Simulation summary

According to HSEsol, vacancy-ordered double perovskite Rb2TiCl6 (space group Fm-3m) has a calculated direct gap Eg^dir of 3.54 eV, a theoretical density of 2.93 g/cm³ and an energy above the convex hull of competing phases of -108 meV per atom. Experimentally, it has a density of 2.92 g/cm³ (298 K).

According to r²SCAN+rVV10, orthorhombic NaTlS3 (sodium thallium sulfide) (space group Cmc21) (spin polarization neglected) has a calculated direct gap Eg^dir of 0.82 eV.

According to HSE06, anti-La2O3-type magnesium nitride has a calculated direct gap Eg^dir of 2.85 eV. As measured, Mg3N2 (anti-bixbyite, Ia-3) has a band gap of 2.8 eV.

At the HSE06 level, triclinic NbTe2Cl5 (space group P-1) shows a calculated direct gap Eg^dir of 0.32 eV.

According to r2SCAN, cubic Cr4GeS8 (space group F-43m) has a calculated direct gap Eg^dir of 0.46 eV.

According to HSE06, monoclinic KYThTe4 (potassium yttrium thorium telluride) (space group P21/m) has a calculated direct gap Eg^dir of 2.04 eV.

At the HSE06 level, monoclinic Rb2In3Sb3Te (space group Cm) shows a calculated direct gap Eg^dir of 1.16 eV.

At the HSE06 level, cubic K2Pb2O3 (potassium lead oxide) (space group I213) shows a calculated direct gap Eg^dir of 2.50 eV, a theoretical density of 5.80 g/cm³ and an energy above the convex hull of competing phases of -54 meV per atom. Measurements on it find a density of 5.98 g/cm³ (cubic).

According to r²SCAN+rVV10, orthorhombic MnVF4 (manganese vanadium fluoride) (space group Cmmm) has a calculated direct gap Eg^dir of 1.51 eV.

At the r²SCAN+rVV10 level, NbMoS2Br2 (space group Imm2) (no spin) shows a calculated direct gap Eg^dir of 0.27 eV.

At the r²SCAN+rVV10 level, monoclinic Ba2Gd2Sn3Te8 (barium gadolinium tin telluride) (space group P2) shows a calculated direct gap Eg^dir of 1.16 eV.

At the HSEsol level, Tl3InCl6 (space group R-3) shows a calculated direct gap Eg^dir of 4.21 eV, a theoretical density of 5.01 g/cm³ and an energy above the convex hull of competing phases of 15 meV per atom.

According to HSE06, cubic intermetallic Ru2TaIn (space group Fm-3m) has a calculated direct gap Eg^dir of 0.47 eV.

According to r²SCANh, ZrO2 (space group P42/nmc) has a calculated direct gap Eg^dir of 5.62 eV, a theoretical density of 6.09 g/cm³ and an energy above the convex hull of competing phases of 26 meV per atom. Experimentally, ZrO2 (P42/nmc) has a density of 6.1 g/cm³ (tetragonal, theoretical density). Experimentally, ZrO2 (tetragonal, P42/nmc) has a smallest direct gap of 5.87 eV (film, nanostructure, 5 nm layers in Al2O3 nanolaminate, Al2O3 absorption subtracted, optical transmission and reflection).

At the HSE06 level, monoclinic antimony monoiodide (space group C2/m) shows a calculated direct gap Eg^dir of 1.31 eV.

According to PBE, orthorhombic GdScS3 (gadolinium scandium sulfide) (space group Pnma) has a calculated direct gap Eg^dir of 1.24 eV. Measurements on it find a band gap of 2.1 eV (optical band gap).